Crystal	Symmetry	Case	Theory	Result	experiment
tetragonal Ni2PCl	No. 115	(110) plane strained biaxially by +0.8%	PBE	unit cell dimension a 3.100 Å; lattice constant c 6.642 Å; density 4.782 g/cm³; mean NN distance 2.219 Å; minimum first-shell coordination distance d_min of P 2.165 Å; maximum first-shell bond length around phosphorus 2.165 Å	-
tetragonal TiTa2Nb2Ru5	No. 123	P = 5 GPa	r2SCAN	unit cell dimension a 3.045 Å; lattice constant c 16.46 Å; density 11.98 g/cm³; mean NN distance 2.675 Å; minimum first-shell coordination distance d_min of Ta 2.655 Å; maximum first-shell bond length around tantalum 3.360 Å	-
rutile WO2	P42/mnm	-	PBE	unit cell dimension a 4.997 Å; lattice constant c 2.700 Å; density 10.63 g/cm³; mean NN distance 1.982 Å	WO2 (monoclinic, P21/c): density 10.82 g/cm³ (X-ray density)
tetragonal ordered In0.5Al0.5Sb	No. 115	P = 4 GPa	r2SCAN	unit cell dimension a 4.399 Å; lattice constant c 6.218 Å; density 5.319 g/cm³; mean NN distance 2.663 Å; minimum first-shell coordination distance d_min of In 2.757 Å; maximum first-shell bond length around indium 2.757 Å	-
cubic TmYAg2	No. 225	(111) plane strained biaxially by +1.5%	PBE	unit cell dimension a 7.344 Å; density 7.946 g/cm³; mean NN distance 3.127 Å; minimum first-shell coordination distance d_min of Y 3.126 Å; maximum first-shell bond length around yttrium 3.198 Å; (111) out-of-plane strain -0.993 %	-
WMoCo6	P-6m2	-0.8% biaxial strain in the (11-20) plane	PBE	unit cell dimension a 5.080 Å; lattice constant c 4.055 Å; density 11.53 g/cm³; mean NN distance 2.484 Å; minimum first-shell coordination distance d_min of Co 2.462 Å; maximum first-shell bond length around cobalt 2.650 Å	-
Sc3NiC4	Immm	-	PBE	unit cell dimension a 3.446 Å; lattice constant b 4.372 Å; lattice constant c 11.89 Å; density 4.478 g/cm³; mean NN distance 1.875 Å	a = 3.411, b = 4.391, c = 11.923 Å (single crystal, single-crystal X-ray diffraction, on the paper's own axes)
rhombohedral Zr2CN	No. 166	(0001) plane strained biaxially by +1.5%	PBE	unit cell dimension a 3.341 Å; lattice constant c 16.00 Å; density 6.715 g/cm³; mean NN distance 2.341 Å; minimum first-shell coordination distance d_min of Zr 2.338 Å; maximum first-shell bond length around zirconium 2.352 Å	-